DFT results

At the r2SCAN level, Ga$_{4}$In$_{3}$PAs$_{6}$ (R3m) shows a calculated energy band gap of 0.22 eV.
At the B1WC level, MnPbZnMgO$_{6}$ (R3) shows a calculated energy band gap of 2.53 eV.
At the r2SCAN0 level, stannite Cu2CdGeSe4 (I-42m) (+2.4% uniaxial strain along [110]) shows a calculated energy band gap of 1.57 eV. Experimentally, unstrained Cu2CdGeSe4 (tetragonal stannite, I-42m) has a band gap of 1.2 eV (single crystal, 300 K, optical absorption).
According to PBEsol, SnCd3Se4 (Fmmm) has a calculated energy band gap of 0.00 eV.
At the HSE06 level, BaAgIn6 (P4/mmm) shows a calculated energy band gap of 0.00 eV.
According to GW (G₀W₀@PBE), GaHgBr$_{4}$ (P-1) has a calculated energy band gap of 4.15 eV.
At the optPBE-vdW level, Sn$_{5}$S$_{2}$SeTe$_{2}$ (R-3m) (+1.6% biaxial strain in the (0001) plane) shows a calculated energy band gap of 0.00 eV.
According to LDA, TaSi$_{2}$ (C2/m) (-3% uniaxial strain along [001]) has a calculated energy band gap of 0.00 eV. Experiment gives unstrained TaSi2 (P6222) a band gap of 0 eV (a metal, no gap).